Formula  Symmetry  Case  Functional  Remark  Result  measured
Be2C  Fm-3m  -1.5% uniaxial strain along [111]  r2SCAN meta-GGA  -  volume 7 Å³ per atom  unstrained Be2C (Fm-3m): volume = 6.77 Å³/atom (diffraction)
Hf2CrN3  P-3m1  +4.5% biaxial strain in the (0001) plane  rSCAN  -  density of states within about 0.2 eV of the Fermi level 0.351 states/eV per atom; spin polarisation near the Fermi level -7.79 %; largest spin moment on one atom 1.946 μB  -
Rb2NiTe2  Immm, orthorhombic  -  MACE-MPA-0 (machine-learned potential)  -  lowest optical phonon at the zone centre (negative if imaginary) 44.04 cm⁻¹  -
FeB-type TiSi  Pnma  +0.8% uniaxial strain along [010]  r2SCAN meta-GGA  -  lattice constant a 6.488 Å; lattice constant b 3.663 Å; lattice constant c 4.986 Å; density 4.258 g/cm³; mean distance to the nearest neighbour 2.481 Å; shortest distance from Si to its first shell of neighbours 2.398 Å  TiSi (Pnma): a = 6.55, b = 3.64, c = 4.99 Å (published cell of synthetic TiSi, on the paper's own axes); unstrained TiSi (Pnma): density = 4.21 g/cm³ (X-ray)
HgZnTe2  R-3m, rhombohedral  on the lattice of CdZnTe2  r2SCAN meta-GGA  -  mean distance to the nearest neighbour 2.908 Å; mean distance from the Hg site to its 6 nearest neighbours 3.057 Å  -
ZrSiC2  P63mc  -  r²SCAN+rVV10  -  hole mass (harmonic mean over directions) 0.906 m_e  -
PbSn4Se5  I4/mmm  -  DFT (PBE)  -  volume 29 Å³ per atom  -
GeSiO4  P21  +3% uniaxial strain along [100]  PBE+D3  -  mean electron mass 0.59 electron masses  -
SrCd3O4  R-3m, rhombohedral  -  DFT (PBEsol)  -  density 7.324 g/cm³; mean distance to the nearest neighbour 2.391 Å; lattice constant a 3.434 Å; lattice constant c 32.56 Å; mean distance from the Cd site to its 6 nearest neighbours 2.380 Å  -
Mg3Zn5O8  Cm  -  vdW-DF2  -  energy relative to the C2 order 2.298 meV/atom  -
AlBiFe2O6  R3, rhombohedral  -  CHGNet 0.3.0 (machine-learned potential)  -  shear modulus (Hill average) 43.89 GPa; Young's modulus (Hill average) 118.7 GPa; elastic constant C11 220.5 GPa; elastic constant C12 123.0 GPa; elastic constant C13 91.04 GPa; elastic constant C33 171.2 GPa  -
Cs2PtF6 (cesium hexafluoroplatinate(IV))  P-3m1, trigonal  -  HSE06 hybrid DFT  -  calculated band gap 4.8 eV  -
InGaSb2  P3m1  -4.5% uniaxial strain along [0001], other dimensions held  r2SCAN meta-GGA  -  calculated band gap 0.0 eV  unstrained Ga0.5In0.5Sb (alloy, F-43m): band gap = 0.43 eV
K5CuSb2  R-3m  -1.2% biaxial strain in the (0001) plane  DFT (PBEsol)  -  lattice constant a 5.819 Å; lattice constant c 27.91 Å; density 3.058 g/cm³; mean distance to the nearest neighbour 3.111 Å; shortest distance from Cu to its first shell of neighbours 2.469 Å; longest distance from Cu to its first shell of neighbours 2.469 Å  -
InAlO3  Cm, monoclinic  -  DFT (PBEsol)  doubtful: it includes the strain energy of another functional's geometry  energy of formation -2.2 eV per atom  -
InAlP2  R3m  at 8 GPa  DFT (PBEsol)  -  lattice constant a 3.895 Å; lattice constant c 19.11 Å; density 4.041 g/cm³; mean distance to the nearest neighbour 2.342 Å; mean distance from the P site to its 4 nearest neighbours 2.389 Å  -
Rb3CuO2  P21/c, monoclinic  -  DFT (PBEsol)  -  mean electron mass 0.72 electron masses  -
Li3OCl  Pm-3m  -  DFT (PBEsol)  -  energy of formation -1.9 eV per atom  -
hcp ruthenium  P63/mmc, hexagonal  +1.5% biaxial strain in the (10-10) plane  EAM (force field)  -  lowest optical phonon at the zone centre (negative if imaginary) 185.2 cm⁻¹  -
LiAgCl2  P3m1, trigonal  -  WC+SOC  -  mean electron mass 0.41 electron masses  -
Ga2AlN3  Cm, monoclinic  +0.75% biaxial strain in the (001) plane  PBE0@PBE  -  calculated smallest direct gap 4.266 eV  Ga2AlN3 (alloy, P63mc): band gap = 4.09 eV (film, photoluminescence peak)
hcp aluminum  P63/mmc, hexagonal  -  rSCAN  -  volume 16 Å³ per atom  Al (Fm-3m): volume = 16.60 Å³/atom (diffraction)
2H-SnS2  P-3m1  +1.6% biaxial strain in the (0001) plane  MACE-MPA-0+D3(BJ) (machine-learned potential)  -  energy relative to the unstrained cell 6.116 meV/atom; mean in-plane stress, positive in tension 2.661 GPa  -
PdP2  C2/c  +0.5% biaxial strain in the (001) plane  DFT-LDA  -  hole mass (harmonic mean over directions) 0.807 m_e; energy relative to the unstrained cell 0.545 meV/atom; mean in-plane stress, positive in tension 1.077 GPa  -
InGa2PAs2  Imm2, orthorhombic  -1% biaxial strain in the (001) plane  rSCAN  -  mean electron mass 0.06 electron masses  -
NaAlTe2  I4/mcm, tetragonal  +1.5% uniaxial strain along [100]  SCAN  doubtful  hole mass (harmonic mean over directions) 0.524 m_e  -
NaLiTaVO6  R3, rhombohedral  -1.2% biaxial strain in the (11-20) plane  PET-OMAD-S+D3(BJ) (machine-learned potential)  -  energy relative to the unstrained cell 2.170 meV/atom; mean in-plane stress, positive in tension -2.866 GPa  -
wurtzite zinc selenide  P63mc, hexagonal  -  WC  -  calculated band gap 1.2 eV  band gap = 2.8 eV (wurtzite, 300 K, direct)
Mg2CrNi5B2  P4/mbm, tetragonal  -  DFT (PBE)  -  largest spin moment on one atom 2.730 μB  -
GeSi5N8  I-4, tetragonal  -1.5% biaxial strain in the (001) plane  DFT (PBE)  -  mean in-plane stress, positive in tension -5.092 GPa  -
Zr8C3N5  C2/m, monoclinic  C2/m order with 29% unlike pairs  PET-OMat-S (machine-learned potential)  -  energy relative to the Cm order 7.175 meV/atom  -
ZrMo3N4  P-6m2, hexagonal  P3m1 order with 6% unlike pairs  PET-MAD-S 1.6 (machine-learned potential)  -  bulk modulus 289 GPa  -